Calculated properties

Within PET-OMat-S (machine-learned potential), TiMoRe2 in Fm-3m (on the lattice of TiMoMn2) (remark: without LO-TO splitting) is found to have a highest-frequency Γ mode without LO–TO splitting of 347 1/cm.
Cd2SSe in R-3m was studied in PBEsol (remark: without LO-TO splitting), where its highest-frequency Γ mode without LO–TO splitting equals 218 1/cm.
CdZnS2 in P3m1 was studied in PBEsol (remark: without LO-TO splitting), where its highest-frequency Γ mode without LO–TO splitting equals 326 1/cm.
Within PBE+D3, a two-dimensional crystal of SbInSe2Te (remark: without LO-TO splitting) is found to have a highest-frequency Γ mode without LO–TO splitting of 191 1/cm.
LiBaAs in P-6m2 was studied in PBEsol (remark: without LO-TO splitting), where its highest-frequency Γ mode without LO–TO splitting equals 361 1/cm.
Within MACE-MPA-0 (machine-learned potential), Pb2AlTaO6 in Fm-3m (remark: without LO-TO splitting) is found to have a highest-frequency Γ mode without LO–TO splitting of 766 1/cm.
TaSbO5 in Pm was studied in PBE (remark: without LO-TO splitting), where its highest-frequency Γ mode without LO–TO splitting equals 859 1/cm.
Zr2Ni in I4/mcm (at 2 GPa) was studied in EAM (force field) (remark: without LO-TO splitting), where its highest-frequency Γ mode without LO–TO splitting equals 271 1/cm.
Within r2SCAN, NiSc in Pm-3m (-3% biaxial strain in the (001) plane) (remark: without LO-TO splitting) is found to have a highest-frequency Γ mode without LO–TO splitting of 213 1/cm.
molybdenum disilicide in P6222 (on the lattice of CrSi2) was studied in PBEsol (remark: without LO-TO splitting), where its highest-frequency Γ mode without LO–TO splitting equals 502 1/cm. Experiment gives unstrained MoSi2 (I4/mmm) a highest zone-centre phonon of 440 cm⁻¹ (Raman scattering).
Within PBEsol, SiSb2 in Pa-3 (remark: without LO-TO splitting) is found to have a highest-frequency Γ mode without LO–TO splitting of 256 1/cm.
Within PBE, rock-salt scandium antimonide in Fm-3m (remark: without LO-TO splitting) is found to have a highest-frequency Γ mode without LO–TO splitting of 207 1/cm.
Th3Si2 in P4/mbm (+2% biaxial strain in the (100) plane) was studied in r2SCAN (remark: without LO-TO splitting), where its highest-frequency Γ mode without LO–TO splitting equals 311 1/cm.
PNbS4 in I-4 (-2% biaxial strain in the (001) plane) was studied in PBE (remark: without LO-TO splitting), where its highest-frequency Γ mode without LO–TO splitting equals 414 1/cm.
Within SevenNet-0 (machine-learned potential), Te2MoO9 in Cmmm (remark: without LO-TO splitting) is found to have a highest-frequency Γ mode without LO–TO splitting of 850 1/cm.
TiSn3S7Se in P3m1 was studied in PET-OMat-S+D3(BJ) (machine-learned potential) (remark: without LO-TO splitting), where its highest-frequency Γ mode without LO–TO splitting equals 365 1/cm.
Within PET-OMAD-S (machine-learned potential), SiGe7 in P-43m (+0.8% biaxial strain in the (111) plane) (remark: without LO-TO splitting) is found to have a highest-frequency Γ mode without LO–TO splitting of 368 1/cm.
In2O in Pn-3m (at 2 GPa) was studied in PET-OMat-S (machine-learned potential) (remark: without LO-TO splitting), where its highest-frequency Γ mode without LO–TO splitting equals 293 1/cm.
silver indium telluride in R3m was studied in MACE-MPA-0 (machine-learned potential) (remark: without LO-TO splitting), where its highest-frequency Γ mode without LO–TO splitting equals 173 1/cm. Experiment gives AgInTe2 (I-42d) a highest zone-centre phonon of 168 cm⁻¹ (far-infrared reflectivity).
Within PBEsol, a sheet of GaSe (remark: without LO-TO splitting) is found to have a highest-frequency Γ mode without LO–TO splitting of 313 1/cm.
Within PBE, β-silicon nitride (started as P63) (remark: without LO-TO splitting) is found to have a highest-frequency Γ mode without LO–TO splitting of 1029 1/cm. Measurements on it find a highest zone-centre phonon of 1045 cm⁻¹ (beta, ceramic, 300 K, micro-Raman).
Within PBE, ScLuBiAlO6 in R3 (remark: without LO-TO splitting) is found to have a highest-frequency Γ mode without LO–TO splitting of 642 1/cm.
Within LDA, 2H-tungsten disulfide (remark: without LO-TO splitting) is found to have a highest-frequency Γ mode without LO–TO splitting of 442 1/cm. When it is measured, the highest zone-centre phonon is 438 cm⁻¹ (at 300 K, by infrared reflectance, on a pressed pellet).
Mn3S2Te in P3m1 was studied in SevenNet-0 (machine-learned potential) (remark: not the ground state; without LO-TO splitting), where its highest-frequency Γ mode without LO–TO splitting equals 290 1/cm.